Calculated properties

[DFT-HSE06] α-YSF (space group P4/nmm), (100) surface, ending in YSF over YSF, from the bulk band edges: electron affinity (EA) = 3.90 eV
[DFT-r2SCAN] VRuAs (space group F-43m), (110) surface, ending in VRuAs over VRuAs: calculated band gap energy at the crystal face = 0.00 eV
[DFT-r2SCAN] PtB (101̄0) surface (space group P3̄m1), outermost layer PtB, subsurface PtB: mean in-plane tensile surface stress = 0.7 N/m
[r2SCAN+U] Cr2TeO6 (space group P42/mnm), (001) surface, ending in CrO2 over TeO2, from the bulk band edges: electron affinity (EA) = 3.25 eV
[DFT-r2SCAN] TbAu₂Si₂ (001) surface (space group I4/mmm), outermost layer half a layer of Au, subsurface Si: displacement of surface gold atoms away from the middle of the slab = -0.56 angstrom
[DFT-r2SCAN] SrTa2O6 (space group C2/m), (110) surface, ending in O over O and Ta, from the bulk band edges: electron affinity (EA) = 2.51 eV
[r2SCAN+U] Ca₄Mn₂O₇ (201) surface (space group Cmce), outermost layer CaO, subsurface 2 O, Ca, Mn and O: surface formation energy = 1.22 J m-2
[DFT-r2SCAN] HoPt2 (space group Fd-3m), (100) surface, ending in half a plane of Ho over 2 Pt: work function Φ = 3.67 eV
[DFT-r2SCAN] BaIrSbO6 (space group P312), (10-10) surface, ending in Sb over 2 O, from the bulk band edges: valence band maximum below the vacuum level = 5.46 eV
[DFT-HSE06] SnI2 (space group C2/m), (001) surface, ending in I over Sn, from the bulk band edges: valence band maximum below the vacuum level = 5.82 eV; vs measured: SnI2 (C2/m): ionisation energy 5.64 eV (film, UPS)
[DFT-r2SCAN] Ba₂PdGa₁₀ (001) surface (space group I4/mmm), outermost layer half a layer of Ba, subsurface Ga: work function Φ = 2.08 eV
[DFT-r2SCAN] Mn₃Fe₂Si₃ (101̄1) surface (space group P6₃/mcm), outermost layer Mn, subsurface FeSi: work function Φ = 4.24 eV
[r2SCAN with HSE06 band edges] Zn₄P₆N₁₂S (space group I4̄3m), N-on-S antisite defect (N(S)): number of unpaired electrons in the 0 charge state = 1, number of unpaired electrons in the -1 charge state = 0.00
[DFT-r2SCAN] Ag₃B₅O₉ (space group P2₁2₁2₁): ΔHf = -1.96 eV per atom
[DFT-HSE06] Na₄SnO₄ (011) surface (space group P1̄), outermost layer Na, subsurface NaO, from the bulk band edges: valence band maximum below the vacuum level = 5.54 eV
[r2SCAN+rVV10 with HSE06 band edges] ZnTe (space group F-43m), Sb on Te's site, in the growth that favours it most (remark: further charges may be stable): formation energy in the -1 charge state with the Fermi level at the valence band maximum = 1.30 eV
[DFT-r2SCAN] SrAl₄O₇ (100) surface (space group Pmn2₁), outermost layer SrO, subsurface Al, from the bulk band edges: electron affinity (EA) = 1.81 eV
[r2SCAN with HSE06 band edges] CuPt-ordered GaAlAs2 (space group R3m), Ga on Al's site, in the growth that favours it most: formation energy in the 0 charge state with the Fermi level at the valence band maximum = -0.02 eV
[r2SCAN with HSE06 band edges] Ca₂Ge₃O₈ (space group C2/m), La atom occupying a Ca lattice site (La(Ca)): number of unpaired electrons in the +1 charge state = 0.00, number of unpaired electrons in the 0 charge state = 1, number of unpaired electrons in the -1 charge state = 0.00
[r2SCAN+rVV10] KTlHgS₂ (space group P2/c): volume per atom = 30.5 Å^3/atom
[DFT-r2SCAN] BiNbO4 (space group P-1), (011) surface, ending in O over O, O and Nb: surface formation energy = 0.90 J m-2
[DFT-r2SCAN] Ti₂In₀.₂₅Al₀.₇₅N (space group P6₃/mmc), configurationally random alloy: mixing enthalpy ΔH_mix = 5.2 meV/atom, regular-solution coefficient of the mixing energy = 0.112 eV per shared site, D_calc = 4.93 g/cm^3, relative volume of mixing ΔV_mix/V_Vegard = 0.1 %
[DFT-HSE06] ErPS (101) surface (space group Pnma), outermost layer Er, subsurface Er and S, from the bulk band edges (remark: 4f levels left out): valence band maximum below the vacuum level = 4.35 eV
[DFT-HSE06] zinc-blende ZnSe (space group F-43m), Se vacancy: (2+/0) charge transition level above the VBM = 1.47 eV, (2+/0) charge transition level below the CBM = 0.94 eV
[DFT-r2SCAN] η-AuSn₄ (space group Ccce), Zn at infinite dilution (remark: it replaces Sn): ΔH_sol at saturation = 0.23 eV, volume difference relative to the pure host = -10.5 Å³ per solute atom
[DFT-r2SCAN] SrLa₃Cr₄O₁₂ (111̄) surface (space group Cm), outermost layer 1.5 O (out of 2 O), subsurface 2 Cr, 2 O and La₂O₄ and, on the other side, outermost layer 0.5 O (out of 2 O), subsurface SrLa: γ_avg = 1.75 J m-2, average isotropic surface stress (positive = tensile) = -1.0 N/m
[DFT-HSE06] Ca₃Al₂O₆ (103) surface (space group I4/mmm), outermost layer O, subsurface Ca, from the bulk band edges: valence band maximum below the vacuum level = 6.14 eV
[r2SCAN+rVV10] ordered Ba₀.₂₅Sr₀.₂₅Ca₀.₅S (space group Imma): ΔHf = -2.44 eV per atom
[r2SCAN+rVV10 with HSE06 band edges] stibioclaudetite (SbAsO₃), As-on-Sb antisite defect (As(Sb)), in the growth that favours it most: ΔHf (EF = E_VBM + Eg/2) = 0.08 eV
[r2SCAN with HSE06 band edges] Cu₂HfSe₃ (space group C2/m), Nb atom occupying a Hf lattice site (Nb(Hf)), in the growth that favours it most: formation energy in the +1 charge state with the Fermi level at the valence band maximum = 0.65 eV, formation energy in the 0 charge state with the Fermi level at the valence band maximum = 1.28 eV, formation energy in the -1 charge state with the Fermi level at the valence band maximum = 2.69 eV, formation energy in the -2 charge state with the Fermi level at the valence band maximum = 4.55 eV
[r2SCAN+rVV10] ScPSe2S2 (space group P-1): exfoliation energy normalised by in-plane area = 14.4 meV/Å², exfoliation energy = 51 meV/atom, monolayer ionization potential = 6.44 eV, electron affinity of an isolated layer = 4.66 eV
[DFT-HSE06] Dy₂ZnS₄ (space group Pnma), Dy vacancy (V(Dy)), site 4c at 0.23 0.25 0.49 (remark: 4f levels left out): (+/3−) charge transition level above the VBM = 1.32 eV, (+/3−) charge transition level below the CBM = 2.00 eV